Formula	Symmetry	System	Theory	Result	lab value
Er1 Fe22 Sm1 Ti2	Cm	-	DFT (PBE)	lattice constant a 11.99 angstrom; b 4.708 angstrom; c-axis lattice parameter 11.99 angstrom; β (conventional cell) 90.40 °	-
Al2 Pd1 Ti1	Fm-3m	4.5 GPa	DFT (PBEsol)	lattice constant a 6.142 angstrom; ρ 5.968 g/cm3; mean nearest-neighbor separation 2.660 angstrom; mean bond length between the Pd site and its 8 nearest neighbours 2.660 angstrom	-
Sr5Cr5O14	P-3m1	-	PBE+U	lattice constant a 5.659 angstrom; c-axis lattice parameter 11.75 angstrom	-
Nb3 Sc1	P2/m	-3% uniaxial strain parallel to [100]	DFT (PBEsol)	lattice constant a 2.760 angstrom; b 4.728 angstrom; c-axis lattice parameter 5.651 angstrom; ρ 7.378 g/cm3; mean nearest-neighbor separation 2.760 angstrom; smallest first-neighbour distance of niobium 2.760 angstrom	-
HfTi3Si8	Amm2	-1% biaxial strain in the (100) plane	DFT (PBEsol)	lattice constant a 7.201 angstrom; b 3.527 angstrom; c-axis lattice parameter 13.51 angstrom; ρ 5.292 g/cm3; mean nearest-neighbor separation 2.496 angstrom; smallest first-neighbour distance of silicon 2.376 angstrom	-
Al2 Co4 Nb1 Ti1	P-4m2	-	DFT (PBE)	lattice constant a 3.564 angstrom; c-axis lattice parameter 8.109 angstrom; ρ 6.939 g/cm3; mean nearest-neighbor separation 2.521 angstrom; smallest first-neighbour distance of cobalt 2.520 angstrom; distance from Co to its farthest first-shell neighbor 2.733 angstrom	-
LiInO2	I41/amd	+3% biaxial strain in the (001) plane	DFT (PBEsol)	lattice constant a 4.469 angstrom; c-axis lattice parameter 8.907 angstrom; ρ 5.741 g/cm3; mean nearest-neighbor separation 2.163 angstrom; smallest first-neighbour distance of lithium 2.236 angstrom; distance from Li to its farthest first-shell neighbor 2.315 angstrom	unstrained LiInO2 (I41/amd): a = 4.312, c = 9.342 Å (single crystal, diffraction)
Co4 Ge1 Mg1	P-6m2	10 GPa	DFT (PBE)	lattice constant a 4.055 angstrom; c-axis lattice parameter 4.814 angstrom; ρ 8.058 g/cm3; mean nearest-neighbor separation 2.357 angstrom; smallest first-neighbour distance of germanium 2.341 angstrom; distance from Ge to its farthest first-shell neighbor 2.628 angstrom	-